Compound; Symmetry; Case; experiment; Theory; Result
ordered Sc0.5In0.5N; P4/mmm; -; -; MS2; B_0 195 GPa
ScMnAu4; C2/m; -; -; MACE-MPA-0 (machine-learned potential); lowest zone-center optical phonon frequency (negative if imaginary) 58.85 cm-1
CdTeMoO6; P-42_1m; -; band gap 3.59 eV (tetragonal); HSE06@PBE; calculated band-gap energy 4.6 eV
CSi3; P3m1; (11-20) facet, film thickness 11.8 Å; -; CHGNet 0.3.0 (machine-learned potential); surface energy 0.7 J/m²
NaTaO3; R3c; -; NaTaO3 (Pnma): volume 12.54 Å³/atom (diffraction); PBEsol; cell volume per atom 12 Å³/atom
MnFe6; C2/m; (001) surface, 11.3 Å film; -; r2SCAN; "DOS within ~0.2 eV of E_F 0.781 states/eV per atom; spin polarization near the Fermi level -63.73 %; highest spin magnetic moment among all atomic sites 3.201 Bohr magnetons"
ordered LiTa0.5Nb0.5O3; R3; neutral Nb on the Ta site (Nb_Ta), 40-atom host supercell; -; PBEsol; "mean radial shift ⟨Δr⟩ of the defect's first neighbours (negative if inward) -0.001 angstrom; maximum host-atom displacement Δr_max 0.026 angstrom"
Sr2ZrSnO6; P4/mmm; -; -; rigid-ion Morse (force field); cell volume per atom 14 Å³/atom